1. VFeNi₂ (#47): DFT (r2SCAN) calculated band gap 0.0 eV
2. Hf11Ge5O32 (P2): hybrid DFT (HSE06) volume 11 Å³/atom
3. Ra₂FeGeO₆ (#26): r2SCAN+U energy of formation -2.2 eV/atom
4. ZrNCl (P213): DFT (r2SCAN) electronic permittivity by r2SCAN 6.68; vs observed: ZrNCl (R-3m): electronic permittivity = 5 (in the basal plane, optical reflectivity)
5. Li₃TeI (#160): DFT-PBE net moment 0.0 μB/atom
6. SrEr₂O₄ (#62): hybrid DFT (HSE06) volume 14 Å³/atom
7. LiCuCr2O4 (P-3m1): r2SCAN+U density 5.06 g/cm³, energy above competing phases 2 meV/atom
8. LiMg₂InS₄ (#82): r2SCAN+rVV10 net moment 0.0 μB/atom